DFT results

Q: What does r²SCAN give for Rb2MnCl4 (Pbam)?
A: The V/N is 29.8 Å^3/atom.
Experiment gives Rb2MnCl4 (I4/mmm) a volume of 29.40 Å³/atom (diffraction).

Q: What does r²SCAN give for Cs2CuBeF6 (P2_1/m)?
A: The V/N is 18.4 Å^3/atom.